DFT results

tetragonal BiAgSr2 [No. 123], starting from P4/mmm structure 2 by r²SCAN => density of states within about 0.2 eV of the Fermi level 0.294 states/eV per atom, mean Fermi velocity 5.424 10⁵ m/s, energy relative to the P4/mmm (form 1) structure -66.15 meV/atom
GaAl4N2As3 [R3m] by GGA-PBEsol => density of states within about 0.2 eV of the Fermi level 0.077 states/eV per atom
orthorhombic FeSr2O3H [No. 71] by GGA-PBEsol => density of states within about 0.2 eV of the Fermi level 0.556 states/eV per atom, spin polarisation near the Fermi level -77.03 %, largest spin moment on one atom 1.781 μB
monoclinic NiCo2Ti3Si3 [No. 8], +1.5% isotropic strain within the (001) plane by r²SCAN => density of states within about 0.2 eV of the Fermi level 0.631 states/eV per atom, energy relative to the unstrained cell 3.911 meV/atom, mean in-plane stress, positive in tension 2.015 GPa
trigonal TiSnS3Te [No. 156] by HSE => density of states within about 0.2 eV of the Fermi level 0.207 states/eV per atom
WGe2 [I4/mmm], +2.4% biaxial strain in the (001) plane by GGA-PBEsol => density of states within about 0.2 eV of the Fermi level 0.259 states/eV per atom, mean Fermi velocity 4.219 10⁵ m/s, energy relative to the unstrained cell 21.46 meV/atom, mean in-plane stress, positive in tension 9.315 GPa
rhombohedral VSc3O6 [No. 146] by GGA-PBEsol => density of states within about 0.2 eV of the Fermi level 0.574 states/eV per atom, spin polarisation near the Fermi level 100 %, largest spin moment on one atom 1.694 μB
monoclinic Sn2NbS6 [No. 12] by rev-vdW-DF2 => density of states within about 0.2 eV of the Fermi level 0.231 states/eV per atom
tetragonal Mo4NbAl3 [No. 123] by rSCAN => density of states within about 0.2 eV of the Fermi level 0.598 states/eV per atom
cubic CoFe7 [No. 225] by PBEsol+SOC => density of states within about 0.2 eV of the Fermi level 1.234 states/eV per atom, largest spin moment on one atom 2.584 μB, largest orbital moment on one atom, in size 0.114 μB
hexagonal InCuHf [No. 189] by r2SCAN-L => density of states within about 0.2 eV of the Fermi level 0.334 states/eV per atom
In3BP4 [Imm2], -2.4% biaxial strain in the (001) plane by GGA-PBEsol => density of states within about 0.2 eV of the Fermi level 0.171 states/eV per atom, energy relative to the unstrained cell 6.191 meV/atom, mean in-plane stress, positive in tension -1.610 GPa
cubic RhGaV6 [No. 200] by r²SCAN => density of states within about 0.2 eV of the Fermi level 0.981 states/eV per atom
MgVN2 [P63/mmc] by r2SCAN+SOC => density of states within about 0.2 eV of the Fermi level 0.180 states/eV per atom, largest spin moment on one atom 0.921 μB, largest orbital moment on one atom, in size 0.005 μB
rhombohedral GaIn3BSb5 [No. 160], under uniaxial strain of -1% in the [0001] direction by r²SCAN => density of states within about 0.2 eV of the Fermi level 0.070 states/eV per atom, energy relative to the unstrained cell 0.947 meV/atom, uniaxial stress, positive in tension -0.966 GPa
AlB2-type TaB2 [No. 191], +3% isotropic strain within the (10-10) plane by HSE => density of states within about 0.2 eV of the Fermi level 0.296 states/eV per atom, mean Fermi velocity 9.985 10⁵ m/s
tetragonal AlCdMg6 [No. 123] by GGA-PBEsol => density of states within about 0.2 eV of the Fermi level 0.392 states/eV per atom
rhombohedral Cu4Fe3 [No. 146], +4.5% biaxial strain parallel to (10-10), zero out-of-plane strain by HSE12 (remark: doubtful: the cells may be in different spin or electronic states, so their differences needn't come from the stated change) => density of states within about 0.2 eV of the Fermi level 0.274 states/eV per atom, spin polarisation near the Fermi level -22.53 %, largest spin moment on one atom 3.355 μB
monoclinic Fe3S4 [No. 12], at the lattice parameters of Fe3Se4 by r2SCAN+rVV10 => density of states within about 0.2 eV of the Fermi level 0.648 states/eV per atom, spin polarisation near the Fermi level -3.27 %, largest spin moment on one atom 2.376 μB; vs expt.: unstrained Fe3S4 (Fd-3m): ordered moment 3 μB (for Fe, 10 K, neutron powder diffraction)
LaCoGa6 [P4/mmm] by r2SCAN+SOC => density of states within about 0.2 eV of the Fermi level 0.379 states/eV per atom
hexagonal InNi3 [No. 194], under uniaxial strain of -1.6% in the [0001] direction by HSE => density of states within about 0.2 eV of the Fermi level 0.363 states/eV per atom, spin polarisation near the Fermi level -31.80 %, largest spin moment on one atom 0.657 μB
trigonal La2NaSe3 [No. 164] by r²SCAN => density of states within about 0.2 eV of the Fermi level 0.315 states/eV per atom
tetragonal PbTh [No. 141] by GGA-PBEsol => density of states within about 0.2 eV of the Fermi level 0.971 states/eV per atom, mean Fermi velocity 3.987 10⁵ m/s, energy relative to the P4/mmm structure 51.53 meV/atom
hexagonal ordered Hf0.5Zr0.5B2 [No. 191], -3% isotropic strain within the (10-10) plane by GGA-PBEsol => density of states within about 0.2 eV of the Fermi level 0.097 states/eV per atom, energy relative to the unstrained cell 38.23 meV/atom, mean in-plane stress, positive in tension -21.54 GPa
ScPtCuAl [F-43m] by r²SCAN => density of states within about 0.2 eV of the Fermi level 0.441 states/eV per atom, mean Fermi velocity 5.913 10⁵ m/s, shear modulus (Hill average) 39.96 GPa, Young's modulus (Hill average) 109.8 GPa, elastic constant C11 180.1 GPa, elastic constant C12 127.8 GPa
L12 TiAl3 [Pm-3m], -1% uniaxial strain along [110] by r²SCAN => density of states within about 0.2 eV of the Fermi level 0.547 states/eV per atom, mean Fermi velocity 5.416 10⁵ m/s, energy relative to the unstrained cell 1.011 meV/atom, uniaxial stress, positive in tension -2.165 GPa
tetragonal BiLa [No. 123] by SCAN => density of states within about 0.2 eV of the Fermi level 0.387 states/eV per atom
monoclinic W2Ta5 [No. 12] by r²SCAN => density of states within about 0.2 eV of the Fermi level 0.877 states/eV per atom
monoclinic PdTa2S6 [No. 12] by rVV10 => density of states within about 0.2 eV of the Fermi level 0.128 states/eV per atom
Ti2RuSi2 [P4/mbm], -2.4% uniaxial strain along [100] by r²SCAN => density of states within about 0.2 eV of the Fermi level 0.511 states/eV per atom, energy relative to the unstrained cell 6.382 meV/atom, uniaxial stress, positive in tension -5.578 GPa
monoclinic HgIrTe4 [No. 10] by rev-vdW-DF2 => density of states within about 0.2 eV of the Fermi level 0.472 states/eV per atom
monoclinic La4SbP2Se [No. 10] by GGA-PBEsol => density of states within about 0.2 eV of the Fermi level 0.315 states/eV per atom